DFT results

CaAu2Al (space group Pnma); hybrid DFT (HSE06); N(E) within ~0.4 eV of EF 0.278 states/eV per atom
Pt₂PdSe₆ (space group P3̄1m, No. 162), 2D sheet, 1 layer; r²SCAN+rVV10 (remark: doubtful: it includes the strain energy of another functional's geometry); ΔHf -0.3 eV per atom
Sb2OSTe (space group C2/m); r²SCAN+D3(BJ); average bond length from Te to its 3 closest atoms 2.954 Å
Pb₄SnS₅ (space group C2/m, No. 12); HISS+SOC (remark: doubtful); CBM effective mass 0.08 mₑ
MgLa₂Zn₃Al₄ (space group C222, No. 21), Hg substituting for Al (site 1 of 3), 1 in 12; hybrid DFT (HSE06); ΔE_sub 0.2 eV
C15 NbCr2 (space group Fd-3m), Na substituting for Cr, 1 in 16; SCAN (remark: doubtful: it includes the strain energy of another functional's geometry); ΔE_sub 4.4 eV
Hf₃Rh₄Ni (space group P4/mmm, No. 123); r²SCAN-L; N(E) within ~0.4 eV of EF 0.652 states/eV per atom
Ag₃In₂Sn₂ (space group C2/m, No. 12); PET-MAD-S 1.6 (machine-learned potential) (remark: without LO-TO splitting); highest phonon wavenumber at q = 0 (without LO–TO splitting) 149 cm-1
Ba₂Rh₃PdSb₄ (space group C222, No. 21), Cd substituting for Sb (site 2 of 3), 1 in 12; DFT (PBEsol); N(E) within ~0.4 eV of EF 0.649 states/eV per atom
Ta (space group P63/mmc), (0001) surface, 5.0 Å film; MS0; vacuum work function 3.4 eV; vs experiment: Ta (Im-3m): work function = 4.12 eV (mean of several measurements)
CdTe (space group Pnma, No. 62), (0 1 0) surface, 9.5 Å film; sX-LDA; conduction band minimum below the vacuum level 3.7 eV; vs experiment: CdTe (F-43m): electron affinity = 4.28 eV
Sc₂Bi₂Se₄TeS (space group C2/m, No. 12); rev-vdW-DF2; cell volume per atom 27 Å^3/atom
MoOBrCl₃ (space group P1, No. 1); DFT-LDA (remark: doubtful: it includes the strain energy of another functional's geometry); mixing enthalpy with respect to I4 MoOBr₄ and I4 MoOCl₄ 2.599 meV atom⁻¹
FrYO₂ (space group P6₃/mmc, No. 194), (112̄0) surface, 8.9 Å film; PET-MAD-S 1.6 (machine-learned potential); surface formation energy 0.5 J/m^2
Ti₄MnSe₈ (space group F4̄3m, No. 216), (0 0 1) surface, 15.5 Å film; DFT (r2SCAN) (remark: doubtful); surface formation energy 0.2 J/m^2
Ga₃Al₃PAs₅ (space group Pm, No. 6), neutral Al vacancy defect (site 1 of 3), 24-atom cell; DFT (r2SCAN); average nearest-neighbor outward relaxation at the defect site -0.086 Å; largest atomic shift in the host crystal 0.131 Å
TaPd₂, (001) slab, about 12 Å thick, with Ni for the outermost Pd; DFT (r2SCAN); calculated Eg 0.0 eV
YInSnBr6 (space group P312), neutral Br vacancy, 27-atom cell, from the pure elements; MACE-MPA-0 (machine-learned potential); formation energy 2.3 eV
CaPdO₃ (space group P6₃22, No. 182); DFT-LDA; calculated maximum gap around the Fermi energy 1.543 eV; calculated gap between the highest occupied and lowest unoccupied levels 1.543 eV
ScGaIn₆Al₂N₁₀ (space group C2, No. 5); DFT (PBEsol); cell volume per atom 14 Å^3/atom
BaAgAsTe₃ (space group P2₁/m, No. 11); vdW-DF-cx (remark: doubtful: it includes the strain energy of another functional's geometry); ΔHf -0.6 eV per atom
CdSnZnO₃ (space group P2₁/m, No. 11), (0 1 0) surface, 8.8 Å film; HISS (remark: doubtful: it includes the strain energy of another functional's geometry); surface formation energy 0.6 J/m^2
Sr2CuO3 (space group Immm), Br substituting for O (next to 1 Cu), 1 in 15; N12; N(E) within ~0.4 eV of EF 0.184 states/eV per atom
SrIrZn2 (space group R3m), La substituting for Sr, 1 in 8; hybrid DFT (HSE06); ΔE_sub -0.8 eV